HSE gives CsPdCl3 [Pm-3m] a calculated Eg of 1.38 eV.
r2SCAN+U gives Cs3VO4 [P213] (spin polarisation off) a calculated Eg of 4.41 eV.
HSE gives KN3 [P3121] a calculated Eg of 6.06 eV.
HSE gives LiAuCl2 [I222] a calculated Eg of 3.55 eV.
r2SCAN+U gives CsVF3 [R-3m] a calculated Eg of 3.33 eV.
HSE gives K2MnF6 [P-3m1] a calculated Eg of 5.67 eV.
HSE gives BaCa2Bi2 [P-3m1] a calculated Eg of 1.64 eV.
Measurements on LaRu2P2 (I4/mmm) find a band gap of 0 eV (a metal, no gap). GGA-PBE predicts that LaRu2P2 [I4/mmm] has a calculated Eg of 0.00 eV.
HSE gives LuAuSn [F-43m] a calculated Eg of 0.14 eV.
When Ba2CaB6O12 (R-3) is measured, the optical gap is 6.97 eV (single crystal, UV transmission cutoff). r²SCAN predicts that Ba2CaB6O12 [R-3m] has a calculated Eg of 5.48 eV.
HSE gives GaAlCl4 [Pnna] a calculated Eg of 5.25 eV.
HSE predicts that TeF4 [P212121] has a calculated Eg of 5.79 eV.